Calculated properties

According to DFT (LDA), rhombohedral IrPtGe$_{2}$Si$_{2}$ (R-3m) (remark: doubtful: it includes the strain energy of another functional's geometry) has a formation energy of -0.4 eV/atom.
Measurements on Sr2FeMoO6 (I4/mmm) find a volume of 12.28 Å³/atom (diffraction). According to PET-OMat-S (machine-learned potential), tetragonal Sr2FeMoO6 (P4/mmm, tetragonal) has a volume of 13 Å³/atom.
At the rev-vdW-DF2 level, monoclinic CdGeO$_{2}$ (Cm) (remark: doubtful: it relaxed to a cell whose proportions differ from the given one's by over 8%) shows a computed smallest direct gap of 1.983 eV.
According to optPBE-vdW, WIn2OF5 (I4mm) has a density of states within about 0.2 eV of the Fermi level of 0.614 states/eV per atom.